DFT results

- Ga2Al5As2Sb5 (space group R3m): DFT-HSE06 calculated E_g^dir 0.952 eV
- Ba2SrCdS4 (space group #65): DFT-HSE06 calculated E_g^dir 2.268 eV
- CsRbTeF6 (space group #143), (0001) in-plane biaxial strain of +1%: DD-RSH-CAM calculated E_g^dir 9.162 eV
- LaTiBiO6 (space group #149), with the lattice vectors of LaZrBiO6: DFT-HSE06 calculated E_g^dir 3.183 eV
- zincblende boron arsenide, pressurized to 3 GPa: HLE16 calculated E_g^dir 3.501 eV [observed: BAs (zinc blende, F-43m) at ambient pressure: smallest direct gap = 4.12 eV (300 K, spectroscopic ellipsometry)]
- Cd4SSeTe2 (space group #156): DFT-HSE06 calculated E_g^dir 0.978 eV
- Rb2HfBrI5 (space group #107): rev-vdW-DF2 calculated E_g^dir 2.090 eV
- Se2S (space group #5), under biaxial strain of +2.4% in the (010) plane, other dimensions fixed: PBEsol+D3 calculated E_g^dir 1.161 eV
- wurtzite CdSe (space group P63mc): DFT-HSE06 calculated E_g^dir 1.635 eV [observed: band gap = 1.75 eV (hexagonal, 293 K)]
- GaScIn2N4 (space group Cmmm): evGW@r2SCAN calculated E_g^dir 1.839 eV
- MgCd3Hg2Te6 (space group #156), ε_[1-100] = +1.2%, uniaxial: TPSSh calculated E_g^dir 0.774 eV
- BaScAgSe3 (space group #63), with the lattice vectors of BaYAgSe3: DD-RSH-CAM calculated E_g^dir 2.576 eV
- MgZrN2 (space group #166), (0001) in-plane biaxial strain of +1%: GW (G0W0 from r2SCAN) calculated E_g^dir 3.012 eV
- La2O3 (space group R-3c): DFT-HSE06 calculated E_g^dir 5.473 eV [observed: La2O3 (C-form, Ia-3): optical gap = 5.6 eV (film, onset of strong absorption, UV absorption edge)]
- Sr3Zn3BiAs2H3 (space group #146), pressurized to 10 GPa: PBEsol+U calculated E_g^dir 1.322 eV
- Hg4Zn2S3Se3 (space group #156), (0001) in-plane biaxial strain of -0.75%: DFT-HSE06 calculated E_g^dir 0.418 eV, energy relative to the unstrained structure 0.897 meV/atom, direction-averaged in-plane stress σ_ip (positive for tension) -0.748 GPa
- Sc4In3N7 (space group #160), ε_[0001] = -1.5%, uniaxial: DD-r2SCANH calculated E_g^dir 2.603 eV
- ZrPtGe (space group F-43m): DFT-r2SCAN calculated E_g^dir 2.157 eV
- tetradymite-type Sb2SeTe2, applied [1-100]–[0001] shear of +6.75%: HSE06+D3(BJ) (remark: doubtful: the gap is so narrow that the bands may be crossed or inverted) calculated E_g^dir 0.026 eV [observed: unstrained Sb2SeTe2 (R-3m): band gap = 0.34 eV (296 K, optical transmission)]
- ScCuSe2 (space group #62): DFT-PBEsol calculated E_g^dir 0.947 eV
- HfW2O8 (space group P-3m1), -0.8% biaxial strain in the (0001) plane: DD-r2SCANH calculated E_g^dir 6.852 eV
- Sr2LaNbO6 (space group #12): HISS calculated E_g^dir 5.654 eV
- hexagonal boron nitride, applied [11-20]–[0001] shear of +2.4%: DFT-HSE06 (remark: doubtful: the step to a band edge, which was taken from another method's bands, may not hold here) calculated E_g^dir 5.927 eV [observed: BN (hexagonal (h-BN), P63/mmc): smallest direct gap = 6.4 eV (film, 300 K, photocurrent spectroscopy)]
- Cd3HgTe4 (space group R3m), +2.25% uniaxial strain along [1-100], other dimensions held: r2SCAN-L calculated E_g^dir 0.356 eV [observed: Cd0.75Hg0.25Te (alloy, F-43m): optical gap = 1.03 eV (film, electrodeposited, annealed at 300 C, optical absorption)]